At the DFT-HSE06 level, InAlSe3 (space group Cm, No. 8) shows a calculated lowest direct bandgap of 1.82 eV.
According to DFT-PBEsol, Ta3Ru2 (space group R-3m, No. 166) has an enthalpy of formation of -0.3 eV per atom.
At the DFT-r2SCAN level, RuBO3 (space group R-3c, No. 167) shows a largest site-resolved magnetic moment of 0.59 Bohr magnetons, a saturation magnetization of 0.00 T and an energy change from FM to the most stable non-FM ordering of -11 meV per magnetic atom.
At the r2SCAN+rVV10 level, ZnSnO2 (space group Pca2_1, No. 29) shows a mass density of 5.69 g/cm³, a formation energy with respect to competing phases of 31 meV/atom and an E_coh per atom of 4.21 eV per atom.
According to r2SCAN+rVV10, DySi3O (space group P-3m1, No. 164) has a κ-weighted median phonon MFP (r2SCAN, BTE, 300 K) of 45.6 nm, a κL (avg., isotopically pure, 300 K, r2SCAN-BTE) of 18.66 W/(m K) and a Γ_4ph/Γ_total of heat-carrying phonons at 300 K (r2SCAN, BTE) of 4.5 %.
According to r2SCAN+rVV10, NdBN2 (space group P2_1, No. 4) has a mean atomic volume of 12 Å³/atom.
According to PBEsol, from the Fermi surface, TiPd3 (space group I4/mmm, No. 139) has an average unscreened plasma frequency of 3.86 eV.
As measured, TiSnO3 (R-3) has a band gap of 1.82 eV (powder, diffuse reflectance). At the DFT-HSE06 level, TiSnO3 (space group R3m, No. 160) shows a calculated lowest direct bandgap of 2.82 eV and a calculated Eg^SOC of 2.65 eV.
At the derived from displacements and Berry phases for the dielectric response (r2SCAN) level, Na6Cu3ZrTi2O12 (space group C2/m, No. 12) shows a lowest polar phonon frequency of 103 1/cm.
Measurements on BeTe (F-43m) find a bulk modulus of 66.8 GPa. At the r2SCAN, Reuss's bound at 300 K level, zincblende BeTe shows a Reuss bulk modulus KR at 300 K (r2SCAN) of 57.0 GPa.
According to DFT-r2SCAN, the (111) surface of La2Rh2O7 (space group Fd-3m) has a surface energy γ of 1.0 J m-2.
At the r2SCAN+U level, Ca3Zn2V3O12 (space group I4_1/acd, No. 142) (remark: the magnetic order is undecided) shows a magnetic moment per atom of 0.1 μB/atom.